Computed values

Q: What does DFT (r2SCAN) give for Lu5Ru2O12 [No. 12]?
A: The modulus of rigidity (G) is 84.8 GPa, the E is 220 GPa, the Poisson's ratio is 0.30, the mass density is 8.98 g/cm^3, the bulk modulus (K) is 183 GPa and the universal anisotropy factor A_U is 0.39.

Q: What does r²SCAN+U give for W2O2(PO4)(P2O7) [No. 2]?
A: The modulus of rigidity (G) is 30.1 GPa, the E is 70.7 GPa, the Poisson's ratio is 0.17, the mass density is 4.28 g/cm^3, the bulk modulus (K) is 22.7 GPa and the universal anisotropy factor A_U is 3.9.

Q: What does DFT (r2SCAN) give for Sr3Rh2Sn4 [No. 12]?
A: The modulus of rigidity (G) is 26.4 GPa, the E is 68.1 GPa, the Poisson's ratio is 0.29, the mass density is 6.37 g/cm^3, the bulk modulus (K) is 52.3 GPa and the universal anisotropy factor A_U is 0.77.

Task: estimate the DFT (r2SCAN) result for Sr2(HF)2(HF2)2(PF6)F [No. 91].
Answer: modulus of rigidity (G) 16.7 GPa, E 43.4 GPa, Poisson's ratio 0.30, mass density 3.12 g/cm^3, bulk modulus (K) 35.6 GPa and universal anisotropy factor A_U 0.12

Q: What does DFT (r2SCAN) give for BiGaCr2S6 [No. 11]?
A: The modulus of rigidity (G) is 32.0 GPa, the E is 79.5 GPa, the Poisson's ratio is 0.24, the mass density is 4.64 g/cm^3, the bulk modulus (K) is 49.8 GPa and the universal anisotropy factor A_U is 0.70.

Q: What does DFT (r2SCAN) give for luberoite (Pt5Se4)?
A: The modulus of rigidity (G) is 53.6 GPa, the E is 143 GPa, the Poisson's ratio is 0.33, the mass density is 12.7 g/cm^3, the bulk modulus (K) is 143 GPa and the universal anisotropy factor A_U is 0.98.
Experiment gives it a density of 13.02 g/cm³ (luberoite, calculated from X-ray cell).

Task: estimate the DFT (r2SCAN) result for C40 NbSi2 [No. 180].
Answer: modulus of rigidity (G) 151 GPa, E 356 GPa, Poisson's ratio 0.18, mass density 5.67 g/cm^3, bulk modulus (K) 182 GPa and universal anisotropy factor A_U 0.05
As measured, NbSi2 (P6222) has a shear modulus of 153.2 GPa (single crystal, resonant ultrasound spectroscopy), a Young's modulus of 362.8 GPa, a Poisson's ratio of 0.18 (295 K, resonant ultrasound), a density of 5.69 g/cm³ and a bulk modulus of 191.5 GPa (single crystal, resonant ultrasound spectroscopy).

Q: What does DFT (r2SCAN) give for Co5Al6 [No. 71]?
A: The modulus of rigidity (G) is 112 GPa, the E is 269 GPa, the Poisson's ratio is 0.21, the mass density is 5.65 g/cm^3, the bulk modulus (K) is 152 GPa and the universal anisotropy factor A_U is 0.11.